formula	symmetry	case	theory	result	expt.
AgSbPCl	Amm2	at 3 GPa	PBE+D3(BJ)	mean atomic volume 20.3 A^3/atom	-
Al2CoCu	Fm-3m	-	DFT (PBE)	elastic stiffness c44 109.9 GPa; ν (Hill average) 0.313; speed of sound (longitudinal, polycrystalline) 6.286 km s⁻¹; aggregate shear-wave velocity VS 3.278 km s⁻¹; ΘD (elastic) 471.3 K	-
ε-LiO5V2	-	-	DFT (r2SCAN)	formation energy -2.57 eV atom⁻¹	-
ordered Cd0.5Hg0.5S	Pmn21	-	Stillinger-Weber (force field)	modulus of rigidity (Hill average) 32.41 GPa; Hill-averaged Young's modulus 83.31 GPa; ν (Hill average) 0.285; speed of sound (longitudinal, polycrystalline) 4.149 km s⁻¹; aggregate shear-wave velocity VS 2.274 km s⁻¹; ΘD (elastic) 258.2 K	-
SrFeNbO5	C2/c	-	DFT (r2SCAN)	net magnetization 0.00 Bohr magnetons per atom	-
ordered In0.5Ga0.5AlO3	R3	+1% strain applied along the [0001] axis	DFT (r2SCAN)	cell parameter a 5.010 Å; cell length c 13.55 Å; crystallographic density Dx 5.659 g/cm^3; mean nearest-neighbour distance 1.918 Å; minimum distance from O to its nearest neighbors 1.886 Å; longest O–X distance (X = first-shell neighbor) 2.263 Å	-
ordered CdS0.5Se0.5	P3m1	-	PBE0	calculated band gap 2.10 eV	-
Cu3P	P-3m1	-	DFT (PBEsol)	mean atomic volume 12.3 A^3/atom	volume 13.03 Å³/atom (diffraction)